How well do first-principles methods describe C6H6MnN4S2 (P21/c)?

Volume
- calculated, r2SCAN+rVV10: 13.04 Å³/atom
- experiment: 13.77 Å³/atom (113 K, diffraction)